{"compound": "MgZrTa2O8", "space_group": "Cm", "system": "+1% biaxial strain in the (001) plane", "method": "PBE", "lattice constant a [Å]": 16.08, "lattice constant b [Å]": 3.776, "lattice constant c [Å]": 5.223, "density [g/cm³]": 6.348, "mean distance to the nearest neighbour [Å]": 1.958, "shortest distance from Mg to its first shell of neighbours [Å]": 2.060}
{"compound": "NbSiC2", "space_group": "R3m", "method": "PBEsol", "energy of formation [eV/atom]": 0.13}
{"compound": "ordered Mg0.5Cd0.5Se", "space_group": "#160", "method": "PBE", "energy of formation [eV/atom]": -0.94}
{"compound": "ordered Sc0.5In0.5N", "space_group": "#166", "method": "GW (G0W0 from PBE)", "computed smallest direct gap [eV]": 3.323}
{"compound": "14H-SiC", "space_group": "#156", "system": "+1.5% biaxial strain in the (10-10) plane", "method": "PET-OMat-S (machine-learned potential)", "energy relative to the unstrained cell [meV/atom]": 7.463, "mean in-plane stress, positive in tension [GPa]": 7.439}
{"compound": "LaYCr2O6", "space_group": "#146", "system": "+1% uniaxial strain along [0001]", "method": "MACE-MPA-0 (machine-learned potential)", "volume [Å³/atom]": 12.0}
{"compound": "Ba2SnTiO6", "space_group": "#123", "system": "started as Pmm2", "method": "LDA", "remark": "doubtful: it includes the strain energy of another functional's geometry", "energy relative to the P4/mmm structure [meV/atom]": 0.07}
{"compound": "La3NbO7", "space_group": "#65", "method": "LAK", "computed band gap [eV]": 3.40, "lab value": "La3NbO7 (phase not stated): band gap 3.9 eV (powder)"}
{"compound": "La3ScO6", "space_group": "Pm", "system": "on the lattice of La3YO6", "method": "PBE", "mean distance to the nearest neighbour [Å]": 2.244, "mean distance from the Sc site to its 4 nearest neighbours [Å]": 2.044}
{"compound": "WMo2Se6", "space_group": "#156", "method": "rev-vdW-DF2", "volume [Å³/atom]": 20.6}
{"compound": "B1 HfN", "method": "revPBE", "remark": "doubtful", "mean Fermi velocity [10⁵ m/s]": 10.52}
{"compound": "α-LiH2N", "space_group": "#82", "system": "-3% biaxial strain in the (110) plane", "method": "HSE06@PBE", "computed smallest direct gap [eV]": 5.138}
{"compound": "AsCoO3", "space_group": "P4mm", "system": "at 5 GPa", "method": "PBE", "density of states within about 0.2 eV of the Fermi level [states/eV per atom]": 0.365}
{"compound": "PbMgSeTe", "space_group": "R3m", "method": "vdW-DF", "computed smallest direct gap [eV]": 1.186}
{"compound": "Ga2AlAs3", "space_group": "#156", "system": "+3% biaxial strain in the (0001) plane", "method": "PBEsol+D3(BJ)", "energy relative to the unstrained cell [meV/atom]": 19.41, "mean in-plane stress, positive in tension [GPa]": 4.545}
{"compound": "MgZn2O3", "space_group": "#8", "system": "-1.6% biaxial strain in the (001) plane", "method": "PBE+D4", "computed smallest direct gap [eV]": 1.496, "lab value": "MgZn2O3 (alloy, P63mc): band gap 3.99 eV (film, optical transmission)"}